Calculated properties

We ran BLYP on Mn2O3 (Ia-3) and found that its largest atomic spin magnetic moment is 3.775 μB. Experimentally, Mn2O3 (Pbca) has an ordered moment of 3.5 μB (for Mn, 2 K, neutron powder diffraction).